NbMoTe4 [Amm2] (-0.8% uniaxial strain along [100]) was studied in rev-vdW-DF2, where its calculated electronic band gap equals 0.0 eV.

Within r2SCAN meta-GGA, CV2 [No. 164] (-1.2% uniaxial strain along [0001]) is found to have a volume of 11 A^3/atom. Experimentally, unstrained CV2 (Pbcn) has a volume of 10.99 Å³/atom (diffraction).

Ta2SnSi3C6 [No. 1] (on the lattice of Ge2SnSi3C6) was studied in optB88-vdW, where its DOS near EF (about ±0.4 eV) equals 0.274 states/eV per atom.

Within HSEsol, MgHg3Se3Te [Amm2] is found to have an electron band mass of 0.04 m₀.

Within r2SCAN meta-GGA, Pd5Cu [No. 65] (-0.75% biaxial strain in the (001) plane) is found to have a lattice parameter along the a axis of 3.837 Å, a unit cell dimension b of 11.55 Å, a unit cell dimension c of 3.897 Å, a mass density of 11.46 g/cc, an avg. NN distance rNN of 2.690 Å and a shortest Cu nearest-neighbour distance of 2.681 Å.

C14H8N2Se3 [No. 29] (at 4 GPa) was studied in HSE06+D3, where its largest N–ligand distance in the first coordination shell equals 1.323 Å and its volume change equals -17.95 %.

SrSc2S4 [I422] (on the lattice of SrAl2S4) was studied in HSE06 hybrid DFT, where its calculated electronic band gap equals 2.5 eV.

Within SevenNet-0 (machine-learned potential), Co3PtAl4 [No. 47] (remark: doubtful: it relaxed to a cell whose proportions differ from the given one's by over 8%) is found to have a ΔEf of -0.7 eV/atom.

B2 TaRu was studied in r²SCAN-L, where its calculated electronic band gap equals 0.0 eV.

Within r2SCAN meta-GGA, Ga3NAs2 [No. 156] is found to have a ΔEf of -0.2 eV/atom.

Ti3Si [Fm-3m] was studied in MACE-MPA-0 (machine-learned potential), where its volume equals 15 A^3/atom.

Within DFT-LDA, LiCrSe2 [No. 164] is found to have a net magnetization of 0.8 μB per atom.